First-principles data

DFT-LDA predicts that GeSi5 [P3m1, #156] (3 GPa) has a calculated lowest direct bandgap of 1.468 eV.
GGA-PBEsol gives a 2D sheet of ordered NiSe0.5Te0.5 (uniaxial strain ε_xx = +1.2%, x ∥ shortest lattice vector) a mean distance to the closest neighbouring atom of 2.337 Å, a geometric thickness (center to center of the outermost atoms) of 3.414 Å, a min. Se–1NN distance of 2.287 Å, a longest Se bond length in the first coordination shell of 2.336 Å and an in-plane transverse strain of -0.466 %.
In the lab, InAs (Fm-3m) shows a bulk modulus of 40.6 GPa (rock-salt, high-pressure phase, extrapolated to zero pressure, EDXD). WC predicts that rock-salt InAs [Fm-3m] has a bulk modulus B of 72 GPa.
GGA-PBE gives a 2D sheet of SnSSe (remark: doubtful) an electron affinity (EA) of 5.10 eV.
Measurements on BN (cubic, F-43m) find a shear modulus of 405 GPa (polycrystal, 298 K, binderless sintered, grain size 2-12 um). Measurements on BN (h-BN, P63/mmc) find a Young's modulus of 84 GPa (ceramic, 298 K). DFT-LDA gives BN [P-6m2, #187] a shear modulus (VRH average) of 101.2 GPa, an isotropic Young's modulus in the Voigt–Reuss–Hill (VRH) scheme of 247.8 GPa, an elastic constant C11 of 942.9 GPa, an elastic constant C12 of 230.4 GPa and an elastic constant C13 of 0.63 GPa.
HSE06@PBE gives a sheet of Ga2TeSe (remark: doubtful) an electron affinity (EA) of 3.93 eV.
PET-OMAD-S (machine-learned potential) gives MgO [P42/mnm] a lowest optical phonon frequency at Γ (imaginary shown as negative) of 98.10 1/cm.
GGA-PBEsol gives AgCuNiSn [R3m, #160] (10 GPa) a mean density of states in a window of roughly ±0.2 eV centred on E_F of 0.389 states/eV per atom.
MACE-MPA-0 (machine-learned potential) predicts that FeNi2O4 [Fd-3m, #227] ((001) in-plane biaxial strain of +1.5%, no out-of-plane cell relaxation) has an E(ε) − E(0) of 5.002 meV/atom and a direction-averaged in-plane stress σ_ip (positive for tension) of 4.998 GPa.
LAK predicts that Sr2Fe2OS2F2 [I4/mmm, #139] (FM ordering) has a net spin moment of 0.89 Bohr magnetons per atom.
In the lab, GaAl2N3 (alloy, P63mc) shows a band gap of 4.87 eV (film, optical transmittance and reflectance). rev-vdW-DF2 gives GaAl2N3 [Cm, #8] ((001)-plane biaxial strain: -1%) a calculated electronic band gap of 3.16 eV.
rVV10 gives Ta2Si4C5 [R-3m, #166] a volume of 11.6 Å3/atom.
GGA-PBE predicts that La2CoZrO6 [Fm-3m] (on the lattice of La2CoTiO6) has a mean distance to the closest neighbouring atom of 2.096 Å and a mean bond length between the Zr site and its 6 nearest neighbours of 2.023 Å.
As measured, Te (P3221) has a bulk modulus of 23 GPa (298 K). revPBE+D3(BJ) gives trigonal Te a bulk modulus B of 41 GPa.
GGA-PBE predicts that Ba3Ni4P4 [Immm, #71] has a formation enthalpy of -0.65 eV atom⁻¹.
SCAN predicts that antiperovskite Mn3AlN (remark: doubtful) has a formation enthalpy of -0.39 eV atom⁻¹.
GGA-PBEsol predicts that LiGaVS4 [Imma, #74] ((100) in-plane biaxial strain of +3%, no out-of-plane cell relaxation) has a net spin moment of 0.14 Bohr magnetons per atom.
Experimentally, CuO (monoclinic tenorite, C2/c) has a highest zone-centre phonon of 633.5 cm⁻¹ (powder, in situ Raman). PET-MAD-S 1.6 (machine-learned potential) gives zinc-blende CuO (remark: without LO-TO splitting) an ω_max(Γ) of 297 1/cm.
In the lab, MgI2 (P-3m1) shows a volume of 34.18 Å³/atom (150 K, diffraction). PBEsol+D3(BJ) gives MgI2 [R-3m, #166] a volume of 31.8 Å3/atom.
When ScNbO4 (monoclinic wolframite-type, P2/c) is measured, the band gap is 4.8 eV (powder, UV-vis diffuse reflectance). GGA-PBE predicts that ScNbO4 [Cmmm, #65] has a calculated electronic band gap of 2.17 eV.
GGA-PBEsol predicts that a sheet of BiSb3Se3Te3 (-1.2% biaxial strain in its plane) has a mean distance to the closest neighbouring atom of 2.888 Å, a geometric thickness (center to center of the outermost atoms) of 7.228 Å, a min. Bi–1NN distance of 2.858 Å and a longest Bi bond length in the first coordination shell of 3.051 Å.
GGA-PBE predicts that W3O8 [Cmmm, #65] ((001) in-plane biaxial strain of +1.5%, no out-of-plane cell relaxation) has a calculated electronic band gap of 0.00 eV.
r²SCAN gives SnBiSbSe4 [R3m, #160] (uniaxial strain ε = +1% along [0001]) an a-axis length of 4.082 Å, a c-axis length of 39.95 Å, a calculated density of 6.612 g/cm3, a mean distance to the closest neighbouring atom of 2.833 Å, a min. Se–1NN distance of 2.792 Å and a longest Se bond length in the first coordination shell of 3.544 Å.
GGA-PBE gives CaSrHf2O6 [Pmm2, #25] a calculated density of 6.746 g/cm3, a mean distance to the closest neighbouring atom of 2.144 Å, an a-axis length of 4.118 Å, a b-axis length of 8.237 Å, a c-axis length of 4.214 Å and a mean bond length between the Ca site and its 12 nearest neighbours of 2.918 Å.
GFN1-xTB (tight binding) predicts that Si5C3Ge2 [I-4m2, #119] ((001)-plane biaxial strain: -1.6%) has a mean density of states in a window of roughly ±0.2 eV centred on E_F of 0.067 states/eV per atom and a direction-averaged in-plane stress σ_ip (positive for tension) of -3.881 GPa.
PBE+D3(BJ) gives ZnSnO2 [P4mm, #99] (remark: doubtful) a hole effective mass (harmonic mean over directions) of 1.017 m₀.
WC gives Ga3P2As [P3m1, #156] a volume of 21.4 Å3/atom.
GGA-PBE predicts that Fe5CoPtNi [P4/mmm, #123] (uniaxial strain ε = -1.6% along [010]) has a mean density of states in a window of roughly ±0.2 eV centred on E_F of 0.954 states/eV per atom, a spin polarization P close to the Fermi level of -46.90 % and a max. atomic spin moment m_s of 2.631 Bohr magnetons.
rev-vdW-DF2 predicts that ordered W0.5Mo0.5O3 [Pm, #6] (+1.5% shear deformation between [100] and [010]) has a mean distance to the closest neighbouring atom of 1.787 Å, a min. W–1NN distance of 1.713 Å and a longest W bond length in the first coordination shell of 2.037 Å.
HSE predicts that Cs2Ge2Cl3Br3 [P-4m2, #115] (1.5 GPa) has a calculated lowest direct bandgap of 1.084 eV.
PBE+U gives EuRuIrP2 [P3_221, #154] a formation enthalpy of -0.88 eV atom⁻¹.
PBE+U predicts that AgCoMnF6 [P321, #150] has a net spin moment of 0.78 Bohr magnetons per atom.